crystal, symmetry, system, theory, remark, result, experimental value
RuMo, "P4/mmm, #123", -, DFT (PBE), -, "near-Fermi-level density of states (DOS, window half-width ≈ 0.2 eV) 1.086 states/eV per atom; Fermi velocity averaged over the Fermi surface 5.878 10⁵ m/s", -
ordered Sn0.125Si0.875, "P-43m, #215", -, PET-OMat-S (machine-learned potential), -, bulk modulus 78 GPa, -
hcp Cd, P63/mmc, +2% biaxial strain in the (0001) plane, MACE-MPA-0 (machine-learned potential), -, lowest ω_opt(Γ) (< 0 if imaginary) 35.77 cm-1, -
GaScYN3, "Imm2, #44", (001)-plane biaxial strain: +3%, DFT (PBEsol), -, longest Y bond length in the first coordination shell 2.401 Å; ε_⊥ (normal to the (001) plane) -1.461 %, -
cubic aluminum arsenide, -, (111)-plane biaxial strain: +2%, WC, -, atomic volume 24 A^3/atom, unstrained AlAs (F-43m): volume = 22.67 Å³/atom (diffraction)
Zn2CdMg2O5, "R3m, #160", -, PET-OMAD-S (machine-learned potential), -, atomic volume 13 A^3/atom, -
LaYH6O6, P-6, -, MACE-MPA-0 (machine-learned potential), doubtful: the cell is unstable against strain in DFT, bulk modulus 68 GPa, -
monoclinic sodium hydroxide, "P21/m, #11", under uniaxial strain of +1.5% in the [010] direction, PET-OMAD-S (machine-learned potential), -, lowest ω_opt(Γ) (< 0 if imaginary) -165.9 cm-1, -
Cd3PBi, "Cmme, #67", -, SevenNet-0 (machine-learned potential), doubtful: it relaxed to a cell whose proportions differ from the given one's by over 8%, atomic volume 27 A^3/atom, -
Nb2CaBaO6, "P4/mmm, #123", [001]–[110] shear strain: +1.8%, r2SCAN meta-GGA, -, calculated bandgap energy 0.0 eV, -
Ga4InAsSb4, "R3m, #160", (11-20)-plane biaxial strain: -0.5%, DFT (PBE), -, atomic volume 30 A^3/atom, -
Hf2CaSrO6, "I-42m, #121", (001)-plane biaxial strain: -2.4%, DFT (PBEsol), -, CBM effective mass 0.93 m_e, -
ordered W0.75Mo0.25Te2, "P-6m2, #187", -, rVV10, -, calculated minimum direct band gap 0.795 eV, -
α-silicon nitride, -, (11-20)-plane biaxial strain: +0.5%, DFT (PBEsol), -, CBM effective mass 0.70 m_e, "Si3N4 (amorphous): electron mass = 0.5 m_e (film, approximate value)"
PtCo, "Pm-3m, #221", -, EAM (force field), doubtful: the cell is unstable against strain in DFT, shear modulus (VRH average) 40.94 GPa; Young's modulus E in the Hill approximation 116.0 GPa; C11 245.6 GPa; C12 226.7 GPa; C44 95.85 GPa, "PtCo (phase not stated): Young's modulus = 196.13 GPa (tempered after quenching, partly ordered)"
TiSiC2, "P3m1, #156", -, DFT (PBE), -, atomic volume 12 A^3/atom, -
PbCuLiN2, "P-4m2, #115", -, PW91, doubtful, "near-Fermi-level density of states (DOS, window half-width ≈ 0.2 eV) 0.161 states/eV per atom", -
CO2, Fm-3m, -, r2SCAN meta-GGA, -, atomic volume 7 A^3/atom, "CO2 (Pa-3): volume = 14.82 Å³/atom (150 K, diffraction)"
CsRbSnBrI5, Imm2, -, HSE06 hybrid DFT, -, calculated minimum direct band gap 0.812 eV, -
ZnAgCu2, "Fm-3m, #225", -, DFT (PBE), without LO-TO splitting, maximum zone-center phonon frequency (no LO-TO splitting) 187 cm-1, -
ordered Mg0.5Cd0.5Te, "Pmn21, #31", -, vdW-DF, -, calculated bandgap energy 1.5 eV, -
GaBPAs, "R3m, #160", -, SCAN, doubtful: it includes the strain energy of another functional's geometry, ΔH_f -0.2 eV atom⁻¹, -
CuO (copper(II) oxide), -, atomically thin sheet, DFT (PBEsol), -, "near-Fermi-level density of states (DOS, window half-width ≈ 0.4 eV) 0.471 states/eV per atom", -
In2Al5AsSb4P2, Cm, +0.5% uniaxial strain along [100], DFT (PBEsol), -, lattice parameter along the a axis 18.48 Å; unit cell dimension b 4.221 Å; length of lattice vector c 10.38 Å; ρ 4.376 g/cc; mean nearest-neighbor separation 2.525 Å; shortest P–neighbor distance in the first coordination shell 2.397 Å, -
Ti3C2Si, P63/mmc, -, DFT (PBE), -, ΔH_f -0.9 eV atom⁻¹, -
Si5C3, "P-43m, #215", (001)-plane biaxial strain: +3%, non-SCC DFTB (tight binding), -, lowest ω_opt(Γ) (< 0 if imaginary) 229.4 cm-1, -
Sn4NF4Cl, "Cm, #8", -, rVV10, without LO-TO splitting, maximum zone-center phonon frequency (no LO-TO splitting) 644 cm-1, -
PbSnO3 (lead metastannate), "Pm-3m, #221", under 5 GPa pressure, GW (G0W0 from PBEsol), -, calculated bandgap energy 3.6 eV, "PbSnO3 (Fd-3m) at ambient pressure: band gap = 2.8 eV (powder, UV-vis diffuse reflectance)"
Y2La, "P-6m2, #187", under uniaxial strain of -1.2% in the [11-20] direction, PET-OMAD-S (machine-learned potential), -, E_strain 0.411 meV per atom; applied uniaxial stress (σ > 0 for tension) -0.382 GPa, -
PdCo, P-3m1, -, PET-OMat-S (machine-learned potential), -, ΔH_f 0.0 eV atom⁻¹, -
MgCo6Ge6, P6/mmm, -1% biaxial strain in the (10-10) plane, DFT (PBE), -, "near-Fermi-level density of states (DOS, window half-width ≈ 0.4 eV) 0.570 states/eV per atom; E_strain 2.898 meV per atom; average in-plane stress (tensile positive) -3.742 GPa", -
HfS2 (hafnium disulphide), "P-3m1, #164", at the lattice parameters of HfSe2, HSEsol, -, calculated minimum direct band gap 2.785 eV, -